r²SCAN predicts that ordered Fe3Sn0.5Si0.5 in P4/mmm (uniaxial strain ε = +3.6% along [110]) has an electronic density of states near the Fermi level (within about 0.2 eV) of 0.740 states/eV per atom, a spin polarisation near the Fermi level of -50.36 % and a maximum spin magnetic moment on a single atom of 2.736 μB.
optB88-vdW gives Zr4CoPdP2 in Pm an electronic density of states near the Fermi level (within about 0.2 eV) of 0.720 states/eV per atom.
SCAN0 gives CsHgGaF6 in P312 ([11-20]–[1-100] shear strain: +4.5%) a theoretical E_g^dir of 6.214 eV.
r2SCAN+D3(BJ) gives CH7N7O4 in Pc (P = 2 GPa) a longest center-to-vertex distance in the H coordination polyhedron of 1.017 Å and a volume strain ε_V of -8.183 %.
HSE06+D3(BJ) predicts that C5H8BrIN2OS in P-1 has a formation energy per atom of -0.33 eV atom⁻¹.
r²SCAN predicts that alpha-V2O5 in Pmmn (+4.5% shear strain between [001] and [010]) has an electron effective mass of 2.77 m0.
PBEsol predicts that CsMg4SbAs2 in P4/mmm (remark: doubtful) has an electron effective mass of 0.18 m0.
In experiments on unstrained TiO2 (anatase, I41/amd), the smallest direct gap is 3.5 eV. PBE0 gives anatase TiO2 ((001) plane strained biaxially by -3%, remaining dimensions unchanged) a theoretical E_g^dir of 5.050 eV.
PBEsol predicts that Na2SnF6 in P-31m has an electron effective mass of 0.67 m0.
PBEsol predicts that Pd2Au3NiIn3 in P-62m (P = 5 GPa) has an atomic volume of 16.4 A^3/atom.
PBEsol gives Ni3In in P63/mmc (P = 4 GPa) an electronic density of states near the Fermi level (within about 0.2 eV) of 1.130 states/eV per atom, a spin polarisation near the Fermi level of -35.30 % and a maximum spin magnetic moment on a single atom of 0.160 μB.
rev-vdW-DF2 predicts that YCuP2Te6 in P-31c (remark: doubtful: the gap is so narrow that the bands may be crossed or inverted) has a theoretical electronic band gap of 0.12 eV.
HSE12s gives Ba4CuAuBi2 in P4/mmm an electron effective mass of 0.15 m0.
When unstrained Ba2Nb5O9 (P4/mmm) is measured, the volume is 13.29 Å³/atom (diffraction). HSE06 gives Ba2Nb5O9 in P4/mmm (+2.25% biaxial strain in the (100) plane) an atomic volume of 13.7 A^3/atom.
optB88-vdW predicts that O in I4/mmm (P = 2 GPa) has an atomic volume of 10.0 A^3/atom.
BEEF-vdW gives C10H5ClO3 in P-1 (remark: doubtful: it includes the strain energy of another functional's geometry) a formation energy per atom of -0.28 eV atom⁻¹.